- CsTlAgTiF$_{6}$ (#216): RPBE (remark: doubtful: it includes the strain energy of another functional's geometry) mixing enthalpy with respect to Fm-3m Tl$_{2}$AgTiF$_{6}$ and Fm-3m Cs$_{2}$AgTiF$_{6}$ 5.453 meV/atom
- Pd (Fm-3m), (111) surface, 11.2 Å film: PBE electron work function 5.22 eV; vs measured: work function = 5.55 eV ((111) face)
- CoNi2Si6 (P-3m1), (11-20) surface, 3.8 Å film: PBEsol nearest-neighbor distance averaged over all atoms 2.284 angstrom, separation of the film's two opposite outermost atomic planes 2.070 angstrom, separation of the closest pair of atoms 2.264 angstrom
- Ga$_{3}$AsSb$_{2}$ (#119): r2SCAN cell length a 4.237 angstrom, unit-cell parameter c 17.90 angstrom
- lanthanum lutetium oxide (LaLuO$_{3}$), (11-20) slab, about 8 Å thick (on the ordered crystal's own axes), with Al for the outermost La: PBE ionization potential (IP) 6.69 eV
- (1 0 0)-oriented ordered HgSe$_{0.4}$Te$_{0.6}$ surface (#5), 10.3 Å film: revPBE (remark: doubtful: the cells may differ in a second way, such as a distortion that only some of them made, so their differences needn't come from the stated change) calculated electronic band gap 1.23 eV
- gallium tantalum selenide (GaTa$_{4}$Se$_{8}$) (#216), (0 0 1) slab, 10.3 Å film: PBEsol D(E) averaged from about 0.2 eV below to about 0.2 eV above E$_{F}$ 0.355 states/eV per atom
- Hf2Ti7 (Amm2), (010) surface, 20.4 Å film: LDA electron work function 4.52 eV